First-principles data

## rhombohedral In4NP3 [#160]
DFT (r2SCAN) results
remark: doubtful: the average over energy may be far from the value at the Fermi level itself, and can even change the other way
DOS near EF (about ±0.2 eV): 0.045 states/eV per atom

## tetragonal SiS2 [I-42d]
DFT-PBEsol results
remark: without LO-TO splitting
ω_max(Γ): 540 cm⁻¹
measured: SiS2 (bulk chain structure of edge-sharing tetrahedra, Ibam): highest zone-centre phonon = 630 cm⁻¹ (Raman)